First-principles data

[PBE] H6LaNd (space group R-3m), uniaxially strained by -1% along [11-20]: lattice parameter c = 18.95 Å, density = 5.904 g/cc, mean NN distance = 2.338 Å, shortest H–X distance (X in the first shell) = 2.324 Å, first-shell H bond distance (max.) = 2.748 Å, mean transverse strain ε_trans = 0.272 %
[PBE] HfMoN2 (space group P-6m2), biaxial ε∥ = +1.2%, (11-20) plane: electronic density of states near the Fermi level (within about 0.2 eV) = 0.382 states/eV per atom, elastic strain energy = 6.101 meV per atom, average in-plane stress (σxx + σyy)/2 (tensile > 0) = 7.427 GPa
[HSE06] Br8CdZn3, two-dimensional (2D) nanosheet, using the Zn3CoBr8 cell parameters: calculated band gap = 4.8 eV
[PBEsol] BCo (space group Cmcm), +2.4% [100] uniaxial strain, lateral dimensions fixed: electronic density of states at the Fermi level N(EF) = 0.368 states/eV per atom, ⟨vF⟩ = 3.054 10⁵ m/s
[PBE] Pb4SeSnTe4 (space group Imm2), uniaxially strained by -1.2% along [001]: CBM effective mass = 0.15 m_e
[MS2] S2Zr, two-dimensional (2D) nanosheet, using the SnS2 cell parameters: valence band maximum below the vacuum level = 6.7 eV
[MACE-MPA-0 (machine-learned potential)] defect chalcopyrite CdGa2S4 (space group I-4): bulk elastic modulus = 40 GPa
[PBEsol] Cu2In2S3Se (space group C2), uniaxially strained by +1% along [010]: lattice parameter a = 12.43 Å, lattice parameter b = 5.607 Å, lattice parameter c = 5.525 Å, density = 5.119 g/cc, mean NN distance = 2.347 Å, shortest In–X distance (X in the first shell) = 2.494 Å
[LDA] 2H-I2Pb, biaxial ε∥ = +3%, (0001) plane (remark: without LO-TO splitting): top zone-centre optical mode = 108 cm⁻¹; vs measured: I2Pb (layered hexagonal, P-3m1): highest zone-centre phonon = 94.1 cm⁻¹ (film, 300 K, Raman)
[PBEsol] H2KLiS2 (space group P-4m2), at 4 GPa (remark: doubtful): hole conductivity effective mass (directional harmonic mean) = 1.030 m_e
[PBE] Ga2N7Sc3Y2 (space group Imm2) (remark: doubtful): CBM effective mass = 0.29 m_e
[PET-MAD-S 1.6 (machine-learned potential)] Hg3Mg2SeTe4 (space group Imm2): ΔEf = -0.6 eV per atom
[rev-vdW-DF2] ZrSiTe (space group P4/nmm): volume = 22 Å3/atom; vs measured: volume = 21.66 Å³/atom (295 K, diffraction)
[PBE] Hg3ZnSeTe3 (space group R3m): density = 7.017 g/cc, mean NN distance = 2.732 Å, lattice parameter a = 4.556 Å, lattice parameter c = 44.59 Å, average of the 4 shortest interatomic distances from the Hg site = 2.828 Å
[SCAN] In2O3 (space group Pbcn), +0.5% biaxial strain in the (001) plane: CBM effective mass = 0.16 m_e; vs measured: unstrained In2O3 (Ia-3): electron mass = 0.3 m_e (crystalline)
[PBE0@PBE] Ga3InTe4 (space group P3m1), uniaxially strained by -2% along [1-100]: calculated minimum direct band gap = 1.641 eV
[r2SCAN+rVV10] BP (space group P-6m2): isotropic shear modulus μ (Hill approximation) = 47.23 GPa, Young's modulus E in the Hill approximation = 116.1 GPa, stiffness matrix element C11 = 417.4 GPa, stiffness matrix element C12 = 110.8 GPa, stiffness matrix element C13 = -1.15 GPa; vs measured: BP (F-43m): shear modulus = 157 GPa (polycrystal, derived from nanoindentation modulus and X-ray bulk modulus), Young's modulus = 324 GPa
[PBE] CNb2Si (space group R-3m): volume = 14 Å3/atom
[PBE] Co3Fe2Pt3 (space group P-4m2), uniaxially strained by +1.2% along [001]: mean transverse strain ε_trans = -0.430 %
[PBE] HfNi3Sn3Ti2 (space group Imm2), uniaxially strained by -0.8% along [001]: hole conductivity effective mass (directional harmonic mean) = 0.812 m_e, elastic strain energy = 0.735 meV per atom, uniaxial stress σ (positive in tension) = -1.544 GPa
[PET-MAD-S 1.6 (machine-learned potential)] PdPtSi (space group F-43m): volume = 15 Å3/atom
[HSE06@PBE] vacancy-ordered double perovskite Cl6Cs2Sn, uniaxially strained by +1.6% along [001]: calculated band gap = 4.0 eV; vs measured: unstrained Cl6Cs2Sn (Fm-3m): optical gap = 4.53 eV (powder, diffuse reflectance)
[PET-OMat-S (machine-learned potential)] BaMnO5Y2 (space group Immm), uniaxially strained by +1.6% along [100]: volume = 15 Å3/atom
[PBE+D3(BJ)] Se2Te4Ti3 (space group P3m1), uniaxially strained by +3% along [11-20]: electronic density of states near the Fermi level (within about 0.2 eV) = 0.442 states/eV per atom, elastic strain energy = 4.957 meV per atom, uniaxial stress σ (positive in tension) = 2.383 GPa